## tausonite (SrTiO3)
GW (G0W0@PBE) results
remark: doubtful: the step to a band edge, which was taken from another method's bands, may not hold here
calculated energy gap: 3.20 eV
experimental value: band gap 3.2 eV (powder, photoelectrochemical photocurrent spectrum)

## ordered W0.5Mo0.5SeTe (space group No. 156), strained +4.5% in shear between [11-20] and [0001]
PBE+D3(BJ) results
hole conductivity effective mass (directional harmonic mean): 1.050 m_e
strain-induced change in total energy: 3.606 meV atom⁻¹
τ_shear: 1.113 GPa

## rutile SnO2 (space group P42/mnm), -3% uniaxial strain along [001]
PBE results
calculated minimum direct band gap: 1.166 eV
experimental value: SnO2 (P42/mnm): band gap 3.7 eV (n-type)

## ScIn3O6 (space group No. 146)
LDA results
remark: doubtful: it includes the strain energy of another functional's geometry
formation energy: -2.31 eV per atom

## GeSi5N8 (space group R-3m)
PBE results
calculated minimum direct band gap: 2.386 eV

## AlBiFe2O6 (space group R3), on the lattice of TiBiFe2O6
r2SCAN results
magnetization M: 0.00 μB per atom

## TaMoCo6 (space group No. 123), ε_biax = +1.5% in the (001) plane
MACE-MPA-0 (machine-learned potential) results
strain-induced change in total energy: 5.753 meV atom⁻¹
average in-plane normal stress (+ tensile, − compressive): 4.924 GPa

## SbScSeTe2 (space group No. 160)
LDA results
volume: 27.4 Å^3/atom

## MnTiO3 (space group R3c), at 8 GPa
PBEsol results
remark: doubtful
hole conductivity effective mass (directional harmonic mean): 4.165 m_e

## AgSe (space group No. 62)
PBE results
hole conductivity effective mass (directional harmonic mean): 1.427 m_e

## Cs2MnS2 (space group Ibam), -1% uniaxial strain along [001]
PBE results
magnetization M: 1.00 μB per atom

## Hf2ZrTiN4 (space group Cmmm)
PBEsol results
maximum distance from Hf to its first-shell neighbors: 2.223 angstrom